Computed values

In the lab, TiO2 (I41/amd) shows a smallest direct gap of 3.5 eV (anatase).
Task: estimate the PBE0 result for anatase TiO2 (I41/amd).
Answer: calculated direct band gap 4.636 eV

Task: estimate the HSE06@PBE result for NaP2BiSe6 (P21).
Answer: calculated direct band gap 2.594 eV

Task: estimate the HSE06 result for ordered Hf0.25Ti0.75O2 (C2/m) (sheared by +3.6% between the [001] and [010] axes).
Answer: calculated direct band gap 3.396 eV

Task: estimate the PBE result for NaZnF3 (Cmcm) (pressure: 16 GPa).
Answer: calculated direct band gap 4.781 eV

Task: estimate the PBE0 result for Sn2CSi5 (Cmm2) (uniaxial strain ε = -1.5% along [010]) (remark: doubtful: the k-points may have missed a band edge, or a crossing of bands).
Answer: calculated direct band gap 0.392 eV

Q: What does PBEsol give for ordered Hf0.75Zr0.25O2 (P-4m2)?
A: The calculated direct band gap is 4.374 eV.

Task: estimate the r2SCAN result for a 2D form of InBr.
Answer: calculated direct band gap 2.926 eV

Task: estimate the HSE06 result for BiScAl2O6 (I-42m).
Answer: calculated direct band gap 3.758 eV

Task: estimate the HSE06@PBE result for Ga3P2As (Imm2) (-2.4% uniaxial strain along [001]).
Answer: calculated direct band gap 1.849 eV

Measurements on Y2Cl3 (C2/m) find an optical gap of 1.14 eV (at room temperature, from optical reflectance, on a pressed powder).
Task: estimate the HSE06@PBE result for Y2Cl3 (C2/m) (+3.6% (001) biaxial strain, out-of-plane dimension fixed).
Answer: calculated direct band gap 1.340 eV

Q: What does HSE06 give for W2MoSi6 (C222) (biaxially strained by +2% in the (001) plane)?
A: The calculated direct band gap is 0.757 eV.

Task: estimate the HSE06@PBE result for CdMgZn2Se4 (P-42m) (+0.8% biaxial strain in the (110) plane).
Answer: calculated direct band gap 2.015 eV

Task: estimate the PBEsol result for Al2TaVO8 (P2).
Answer: calculated direct band gap 1.910 eV

Q: What does PBE0@PBE give for ordered WS1.5Se0.5 (Cm) (pressure: 4 GPa)?
A: The calculated direct band gap is 2.603 eV.

Q: What does PBE+SOC give for ordered Ge0.75Si0.25 (P-4m2)?
A: The calculated direct band gap is 0.724 eV.

Q: What does WC give for CeNiSn (P63/mmc) (remark: doubtful: the gap is so narrow that the bands may be crossed or inverted)?
A: The calculated direct band gap is 0.090 eV.